DFT results

According to HSE06 hybrid DFT, monoclinic GaInNb$_{4}$ (C2/m) has a mean atomic volume of 18 Å^3/atom.

According to r2SCAN meta-GGA, tetragonal Mo$_{5}$V$_{3}$ (P4/mmm) has a mean atomic volume of 15 Å^3/atom.

At the PET-OMAD-S+D3(BJ) (machine-learned potential) level, monoclinic Ba$_{2}$Cd$_{2}$Cu$_{2}$S$_{5}$ (C2/m) shows a mean atomic volume of 21 Å^3/atom.

According to PET-OMAD-S (machine-learned potential), Ag2Sc2S3Se (C2) (+2% biaxial strain in the (001) plane) has a mean atomic volume of 24 Å^3/atom.

At the optB88-vdW level, trigonal HfO$_{8}$W$_{2}$ (P$\bar{3}$m1) (+1.6% biaxial strain in the (0001) plane) (remark: doubtful: it relaxed to a cell whose proportions differ from the given one's by over 8%) shows a mean atomic volume of 15 Å^3/atom.

At the DFT-LDA level, half-Heusler RuSbTa shows a mean atomic volume of 19 Å^3/atom.

According to r2SCAN meta-GGA, SrZnBiH (P3m1) has a mean atomic volume of 23 Å^3/atom.

According to r2SCAN meta-GGA, Rb2MnF4 (I4/mmm) has a mean atomic volume of 18 Å^3/atom.

According to DFT (PBEsol), B1 NY (+0.5% biaxial strain in the (001) plane) has a mean atomic volume of 14 Å^3/atom. Experiment gives unstrained NY (Fm-3m) a volume of 14.65 Å³/atom (diffraction).

At the SevenNet-l3i5+D3(BJ) (machine-learned potential) level, Hg2Br3I (Cm) (at 2 GPa) shows a mean atomic volume of 29 Å^3/atom.

According to BEEF-vdW, monoclinic Cu$_{2}$SSe$_{3}$SnZn (Cm) has a mean atomic volume of 24 Å^3/atom.

According to DFT-LDA, trigonal Hg$_{2}$Mg$_{3}$Se$_{6}$Zn (P3m1) has a mean atomic volume of 26 Å^3/atom.